Simulation summary

InAlP2 (Pna21) by HSE06 => theoretical E$_{g}$ 2.5 eV [expt.: Al0.5In0.5P (alloy, F-43m): smallest direct gap 2.69 eV (film, 5 K)]
Al$_{4}$ZnCo$_{2}$ (I4/mmm, No. 139) by r²SCAN => theoretical density 5.04 g/cc, energy relative to competing phases 177 meV per atom, crystal binding energy relative to isolated atoms 3.81 eV per atom, density of states at the Fermi energy 0.41 per eV per atom
ZnPdGd (P$\bar{6}$2m, No. 189) by PBE => G 28.3 GPa, Young's modulus 76 GPa
VLi$_{3}$H$_{6}$ (R$\bar{3}$, No. 148) by r²SCAN => theoretical density 1.42 g/cc, energy relative to competing phases 95 meV per atom, crystal binding energy relative to isolated atoms 2.61 eV per atom